Computed values

trigonal GaAlP₂ (P3m1, #156), +1.5% uniaxial strain along [11-20], other dimensions held
functional: optB88-vdW
hole eff. mass (directional harmonic avg.): 0.301 m0

monoclinic Sn₄S₇Se (Pm, #6)
functional: PBE+D3(BJ)
hole eff. mass (directional harmonic avg.): 0.756 m0

trigonal TlGaPAs (P3m1, #156), -1% uniaxial strain along [0001]
functional: MACE-MPA-0 (machine-learned potential)
energy difference ΔE with respect to the unstrained lattice: 0.676 meV atom⁻¹
uniaxial stress (tension positive): -0.834 GPa

orthorhombic Ti₆BC₃ (Amm2, #38), on the lattice of Mo6BC3
functional: r²SCAN
mean nearest-neighbour (NN) spacing: 2.238 angstrom
average distance from the Ti site to its first coordination shell: 2.424 angstrom

hexagonal SnGe (P6₃mc, #186)
functional: r²SCAN
remark: doubtful: it includes the strain energy of another functional's geometry
ΔH_f: 0.0 eV atom⁻¹

rhombohedral Zn₂Ga₂C₃ (R3m, #160)
functional: PET-OMat-S (machine-learned potential)
G_Hill: 42.05 GPa
Hill Young's modulus E_H: 113.2 GPa
elastic stiffness c11: 184.1 GPa
elastic stiffness c12: 111.7 GPa
elastic stiffness c13: 84.67 GPa
elastic stiffness c33: 178.0 GPa

B6P3AsSb2 (Pm)
functional: SevenNet-0 (machine-learned potential)
G_Hill: 49.11 GPa
Hill Young's modulus E_H: 130.5 GPa
Voigt-Reuss-Hill Poisson ratio ν_VRH: 0.328
calculated Vickers hardness (empirical relation): 7.415 GPa
longitudinal sound speed in the polycrystalline material: 6.452 km/s
polycrystalline transverse sound velocity: 3.261 km/s

LiNbO3-type ZnSnO3 (R3c), -1% uniaxial strain along [11-20]
functional: GGA-PBEsol
avg. transverse strain ε_T: 0.344 %

trigonal RuNiBi₂ (P3̄m1, #164), +0.8% biaxial strain in the (0001) plane
functional: GGA-PBEsol
near-Fermi-level density of states (DOS, window half-width ≈ 0.2 eV): 0.746 states/eV per atom

cubic perovskite BaZrO₃
functional: PET-MAD-S 1.6+D3(BJ) (machine-learned potential)
remark: without LO-TO splitting
maximum zone-center phonon frequency (no LO-TO splitting): 494 cm-1
expt.: highest zone-centre phonon 516 cm⁻¹ (cubic perovskite, single crystal, infrared reflectivity with Kramers-Kronig analysis)

2H-WSe₂, +1.6% biaxial strain in the (0001) plane
functional: PBE+D3(BJ)
minimum optical phonon frequency ω_min at the Γ point (imaginary modes negative): 24.90 cm-1
mean high-frequency relative permittivity: 13.22
static refractive index n(0) averaged over directions: 3.635
expt.: unstrained WSe2 (P63/mmc): refractive index 4.5 (at 589 nm, only one index listed)

HfTi6N7 (I4/mmm), +2% biaxial strain in the (001) plane, other dimensions held
functional: r²SCAN
mean nearest-neighbour (NN) spacing: 2.109 angstrom
shortest Hf–neighbor distance in the first coordination shell: 2.189 angstrom
first-shell Hf bond distance (max.): 2.211 angstrom

cubic HfMoCo₄ (F4̄3m, #216)
functional: AM05
near-Fermi-level density of states (DOS, window half-width ≈ 0.2 eV): 1.588 states/eV per atom

cubic BaFeO₃ (Pm3̄m, #221), -0.5% biaxial strain in the (001) plane
functional: GGA-PBE
magnetization M: 0.7 μ_B/atom
expt.: unstrained BaFeO3 (cubic perovskite, Pm-3m): saturation moment per atom 0.7 μB (powder, in a saturating field, magnetisation)

NiMo2 (I4/mmm)
functional: GGA-PBE
near-Fermi-level density of states (DOS, window half-width ≈ 0.2 eV): 1.499 states/eV per atom
mean Fermi velocity ⟨v_F⟩: 1.958 10⁵ m/s

orthorhombic HfZr₃O₈ (C222, #21)
functional: PET-OMat-S (machine-learned potential)
bulk modulus: 175 GPa